DFT results

Within PBEsol, HgZn5Se6 [#21] is found to have a transverse wave speed c_T in a polycrystalline solid of 2.072 km s⁻¹ and a θ_D from elastic constants of 241.8 K.
Within MACE-MPA-0 (machine-learned potential), W4GaGe [#123] is found to have a compression modulus of 261 GPa.
tetragonal MgH2 was studied in HSE06, where its calculated direct gap E_g,dir equals 5.814 eV.
Within r²SCAN, TiSnO4 [Cmmm] is found to have a highest zone-center phonon frequency of the computed cell of 785.3 cm-1.
Within r²SCAN, Ti4ZnInN2 [P-6m2] (-3% uniaxial strain along [1-100], other dimensions held) is found to have a mean density of states in a window of roughly ±0.2 eV centred on E_F of 0.448 states/eV per atom, an elastic strain energy of 11.81 meV per atom and a uniaxial stress σ (positive in tension) of -9.748 GPa.
Within MS2, AgAlTe2 [#122] (remark: doubtful: it includes the strain energy of another functional's geometry) is found to have a formation energy from the elements of -0.4 eV atom⁻¹.
Within PET-OMAD-S (machine-learned potential), La2PdIrMg4 [#38] is found to have a formation energy from the elements of -0.5 eV atom⁻¹.
In the lab, KNbO3 (P4mm) shows a volume of 12.98 Å³/atom (diffraction). rhombohedral KNbO3 [R3m] was studied in TM, where its V/N equals 13 A^3/atom.
Within OFR2, GaWCN [#156] (same cell size and shape as AlWCN) is found to have a mean density of states in a window of roughly ±0.2 eV centred on E_F of 0.237 states/eV per atom and an average Fermi velocity of 4.519 10⁵ m/s.
Fe3Ni2 [#139] was studied in r²SCAN, where its V/N equals 11 A^3/atom.
Within PBEsol, AlBNP [#25] is found to have a mean density of states in a window of roughly ±0.2 eV centred on E_F of 0.169 states/eV per atom, an average Fermi velocity of 8.482 10⁵ m/s, an orientationally averaged unscreened plasma frequency of 5.646 eV and a direction-averaged resistivity scaling figure of merit (ρ_0λ) of 14.53 10⁻¹⁶ Ω m².
Within PBEsol, Li2SnF6 [P-31m] is found to have a total (electronic + ionic) dielectric constant of 7.
Li2AgBiI6 [#146] was studied in PBEsol+D3(BJ), where its hole effective mass m_h* harmonically averaged over directions equals 1.726 m₀.
Ni2AgZn [P4/mmm] was studied in MACE-MPA-0 (machine-learned potential) (remark: doubtful: it relaxed to a cell whose proportions differ from the given one's by over 8%), where its C44 equals 83.80 GPa, its Poisson's ratio from the Hill-averaged bulk and shear moduli equals 0.336, its longitudinal acoustic velocity (polycrystalline average) equals 4.596 km s⁻¹, its transverse wave speed c_T in a polycrystalline solid equals 2.287 km s⁻¹ and its θ_D from elastic constants equals 323.2 K.
CaLi4P2 [#166] was studied in HSE06, where its formation energy from the elements equals -0.9 eV atom⁻¹.
Within MACE-MPA-0 (machine-learned potential), Na4GaI5 [#87] is found to have a modulus of rigidity (Hill average) of 7.74 GPa, a VRH-averaged elastic modulus E of 19.99 GPa, a Poisson's ratio from the Hill-averaged bulk and shear moduli of 0.291, a longitudinal acoustic velocity (polycrystalline average) of 2.658 km s⁻¹, a transverse wave speed c_T in a polycrystalline solid of 1.442 km s⁻¹ and a θ_D from elastic constants of 145.7 K.